Computed values

formula & symmetry & case & functional & remark & result & experiment \\
\hline
GeSiCSn & I2₁2₁2₁ & +2% uniaxial strain along [010] & DFT-HSE06 & - & a 5.135 Å; unit-cell parameter b 5.451 Å; c-axis lattice parameter 10.26 Å; mass per unit volume 5.353 g cm⁻³; mean NN distance 2.137 Å; minimum first-shell distance around C 1.932 Å & - \\
BaCoC2O6 & R-3m & - & DFT-r2SCAN & - & average volume per atom 12 Å3/atom & - \\
C₆H₄ClNO & P2₁ & at 0.5 GPa & mTASK & doubtful & directionally averaged hole effective mass (harmonic mean) 7.536 m_e & - \\
Sn₂ZnBi₂ & I4/mmm & - & PET-OMat-S (machine-learned potential) & - & E_form 0.2 eV/atom & - \\
Y₄Ag₃Cd & P4/mmm & - & PET-MAD-S 1.6 (machine-learned potential) & - & average volume per atom 24 Å3/atom & - \\
ZrTiV₃Co & R3m & - & r²SCAN+rVV10 & - & DOS within ~0.2 eV of EF 0.695 states/eV per atom & - \\
Ba₄NiAsO₈ & Cmmm & - & DFT-PBEsol & - & DOS within ~0.4 eV of EF 0.274 states/eV per atom; spin polarization P close to the Fermi level -24.17 %; largest atomic spin magnetic moment 0.773 μ_B & - \\
Nb11W & Immm & - & GFN1-xTB (tight binding) & - & average volume per atom 19 Å3/atom & - \\
Ba2HFBr2 & P-4m2 & - & PET-MAD-S 1.6 (machine-learned potential) & - & lowest zone-center optical phonon frequency (negative if imaginary) 73.91 cm-1 & - \\
ErAlH₆ & R3̄m & - & DFT (LDA) & - & total magnetic moment per atom 0.4 μB/atom & - \\
Y₄P₃Bi & Cmmm & - & optB86b-vdW & - & DOS within ~0.2 eV of EF 0.127 states/eV per atom & - \\
BaNbS₃ & Pm3̄m & - & AM05 & - & DOS within ~0.2 eV of EF 0.285 states/eV per atom & - \\
Ba2CrNbO6 & Fm-3m & - & DFT-PBEsol & not the ground state & total magnetic moment per atom 0.3 μB/atom & - \\
TiRu₄Al₃ & P4/mmm & - & DFT-HSE06 & doubtful: it includes the strain energy of another functional's geometry & E_form -0.9 eV/atom & - \\
Kr & P63/mmc & at 2 GPa & HSE06+D3 & - & computed band gap Eg 8.8 eV & Kr (Fm-3m) at ambient pressure: band gap = 11.6 eV (exciton series limit in absorption and reflection) \\
ordered Ba₀.₂₅Sr₀.₇₅O & Pm3̄m & - & DFT-HSE06 & - & mass per unit volume 5.286 g cm⁻³; mean NN distance 2.632 Å; a 5.264 Å; average nearest-neighbor distance at the 6-coordinate Ba site 2.632 Å & - \\
Na₂BePbP₂ & P3m1 & -1% biaxial strain in the (0001) plane & DFT-r2SCAN & - & computed Eg^dir 1.022 eV & - \\
S & P3₂21 & at 1.5 GPa & HSE06+D3 & - & computed Eg^dir 3.330 eV; directionally averaged hole effective mass (harmonic mean) 1.373 m_e & - \\
Ni₂In₃ & P3̄m1 & +2.4% uniaxial strain along [0001] & DFT-PBEsol & - & average volume per atom 18 Å3/atom & unstrained Ni2In3 (P-3m1): volume = 17.65 Å³/atom (diffraction) \\
C₃H₅Br₅NNb & Pna2₁ & on the lattice of C3H5Cl5NNb & r²SCAN+D3(BJ) & - & lowest zone-center optical phonon frequency (negative if imaginary) 13.85 cm-1 & - \\
ZrCrSb & Pnma & - & HISS & - & average volume per atom 20 Å3/atom & - \\
Mn2Al3Ga3 & C222 & -2.4% biaxial strain in the (001) plane & PBEsol+DMFT & - & largest local d moment surviving at long times in the paramagnet 1.683 μ_B; largest equal-time local magnetic moment of any d shell 2.404 μ_B & - \\
La₆Pt₂Au & P3̄1m & - & DFT-PBEsol & - & average volume per atom 33 Å3/atom & - \\
Au₂GeTe₃ & Imm2 & - & DFT-r2SCAN & - & average volume per atom 30 Å3/atom & - \\